Computed values

With HSE06@PBE, we obtain for ordered Hf₀.₅Zr₀.₅S₂ (P3̄m1, #164) (ε_[11̄00] = -1.5%, uniaxial) a calculated energy band gap of 1.59 eV.
With GGA-PBE, we obtain for wurtzite copper monochloride (P6₃mc, #186) ((0001) biaxial strain, ε = -1%) a strain perpendicular to the (0001) plane of 1.080 %.
With PBE+U, we obtain for TiBaO₂S (P4/mmm, #123) (P = 2.5 GPa) a calculated smallest valence-to-conduction band gap at the same k-point of 1.167 eV.
With GGA-PBEsol, we obtain for V₃As₂Se₃ (P6̄2m, #189) a net magnetization of 0.40 μB per atom.
Calculations on scandium orthoniobate (P4̄m2, #115) with LDA yield a calculated energy band gap of 1.77 eV. As measured, ScNbO4 (monoclinic wolframite-type, P2/c) has a band gap of 4.8 eV (powder, UV-vis diffuse reflectance).
Calculations on Sn₂NiCu₃Ag₂ (Pm, #6) with PET-OMat-S (machine-learned potential) yield a bulk modulus K of 96 GPa.
With GGA-PBEsol, we obtain for BiInAu₃ (P2/m, #10) ((001) biaxial strain, ε = -1%) a lattice parameter a of 5.955 Å, a cell length b of 4.714 Å, a cell parameter along the c axis of 7.905 Å, a crystallographic density Dx of 13.69 g cm⁻³, a mean distance to the closest neighbouring atom of 2.784 Å and a minimum distance from Au to its nearest neighbors of 2.725 Å.
With GGA-PBEsol, we obtain for AuPd₂ (Immm, #71) ([100]–[010] shear strain: +6.75%) a mean distance to the closest neighbouring atom of 2.715 Å, a minimum distance from Au to its nearest neighbors of 2.725 Å and a first-shell Au bond distance (max.) of 2.858 Å.
Calculations on ordered Ga₀.₇₅Al₀.₂₅ (I4/mmm, #139) (P = 4 GPa) with PET-OMat-S (machine-learned potential) yield a lowest zone-center optical phonon frequency (negative if imaginary) of 82.51 cm^-1.
Calculations on GdCu5 (P6/mmm) (-1% biaxial strain in the (0001) plane) with GGA-PBEsol yield a lattice parameter a of 4.937 Å, a cell parameter along the c axis of 4.060 Å, a crystallographic density Dx of 9.201 g cm⁻³, a mean distance to the closest neighbouring atom of 2.536 Å, a minimum distance from Gd to its nearest neighbors of 2.851 Å and a first-shell Gd bond distance (max.) of 3.196 Å. As measured, unstrained GdCu5 (CaCu5 type, P6/mmm) has a = 5.02, c = 4.12 Å.
Calculations on 2H-WSe2 (P63/mmc) with PBE+D3(BJ) yield a cell volume per atom of 19.8 Å^3/atom. When it is measured, the volume is 20.15 Å³/atom (diffraction).
Calculations on AlFeBi₂O₆ (Fm3̄m, #225) with GGA-PBE yield a crystallographic density Dx of 9.012 g cm⁻³, a mean distance to the closest neighbouring atom of 2.055 Å, a lattice parameter a of 7.605 Å and an average distance from the Bi site to its 12 nearest neighbors of 2.689 Å.